- orthorhombic uranium(V,VI) oxide (U₃O₈) (Ama2, No. 40): r2SCAN+U compression modulus 157 GPa
- goethite (iron(III) oxide-hydroxide): r2SCAN+rVV10 compression modulus 124 GPa; vs measured: bulk modulus 111 GPa (compression to 24.5 GPa at room temperature)
- Au3In2Sn4 (P3m1): r²SCAN compression modulus 74 GPa
- cubic ULuBa₂O₆ (Fm3̄m, No. 225): r2SCAN+U compression modulus 135 GPa
- monoclinic ZnIr₂La₂ (C2/c, No. 15): r²SCAN compression modulus 99 GPa
- cubic Au₂MgGd (Fm3̄m, No. 225): GGA-PBE compression modulus 79 GPa
- ThIr2Sn2 (P4/nmm): r²SCAN compression modulus 158 GPa
- Na4SnSe4 (P-421c): r²SCAN compression modulus 22 GPa
- hexagonal GaRh₂La (P6₃/mmc, No. 194): r²SCAN compression modulus 93 GPa
- tetragonal VTiC₂ (I4₁/amd, No. 141): r²SCAN compression modulus 292 GPa
- hexagonal Au₂YCaSi₂ (P6̄m2, No. 187): r²SCAN compression modulus 66 GPa
- hexagonal AgBaSi (P6₃/mmc, No. 194): r²SCAN compression modulus 50 GPa